Calculated properties

SnS (P4/m) by r2SCAN+rVV10 -> volume 29.3 Å^3/atom [measured: SnS (Pnma): volume = 24.19 Å³/atom (diffraction)]
Ba6GaSb2 (P-62m) by r2SCAN+rVV10 -> volume 41.5 Å^3/atom
NaCs$_2$BrF$_6$ (I4/mmm, #139) by r2SCAN -> volume 19.3 Å^3/atom
Zn$_2$Pt$_9$Mn (P4/mmm, #123) by r2SCAN -> volume 14.8 Å^3/atom
Ni$_3$CaP$_2$ (C2/m, #12) by r2SCAN -> volume 13.4 Å^3/atom
ZnNiLaN (P4/nmm, #129) by r2SCAN -> volume 16.1 Å^3/atom
Sr6Cu2Sn7 (C2/m) by r2SCAN -> volume 30.0 Å^3/atom
ZrIr2Si2 (I4/mmm) by r2SCAN -> volume 15.5 Å^3/atom
Np$_3$BaK$_4$O$_{12}$ (Im-3m, #229) by r2SCAN+U -> volume 16.8 Å^3/atom
CuLaTe$_2$ (P2$_1$/c, #14) by r2SCAN+rVV10 -> volume 27.7 Å^3/atom
CaZnSi (Pnma) by r2SCAN -> volume 19.7 Å^3/atom
Cu2PtAl (I-4m2) by r2SCAN -> volume 13.0 Å^3/atom